Calculated properties

## thallium cadmium tin selenide (Tl₂CdSnSe₄) in I-42m, #121
r2SCAN+rVV10 results
formation energy: -0.56 eV per atom

## K₂Mn(SO₄)₂·2H₂O in P-1, #2
RPBE results
remark: it relaxed far from the starting structure
volume: 14.5 Å³ per atom
experiment: volume 11.94 Å³/atom (diffraction)

## hcp holmium
rev-vdW-DF2 results
remark: 4f moments left out
net magnetic moment: 0.00 μB per atom
experiment: saturation moment per atom 10.34 μB (extrapolated to 0 K)

## UN in Fm-3m
HSE06 hybrid DFT results
net magnetic moment: 0.12 μB per atom

## NaCl-type samarium monotelluride, 4f electrons in the valence
B3LYP results
computed band gap: 1.06 eV
experiment: band gap 0.63 eV

## orthorhombic I in Cmce
B3LYP results
remark: it relaxed far from the starting structure; of the electrons alone, at long wavelengths
refractive index: 1.77
birefringence: 1.00
experiment: refractive index 3.34 (at 1800 nm)

## rutile magnesium fluoride in P4₂/mnm, #136
PBE0 results
elastic constant C33: 204 GPa
elastic constant C44: 55.3 GPa
elastic constant C66: 95.6 GPa
experiment: C33 201 GPa (single crystal), C44 55.2 GPa (single crystal, 298 K, ultrasonic pulse), C66 96 GPa (single crystal)

## Y2Mo4O15 in P21/c
rVV10 results
volume: 16.2 Å³ per atom
experiment: volume 15.79 Å³/atom (293 K, diffraction)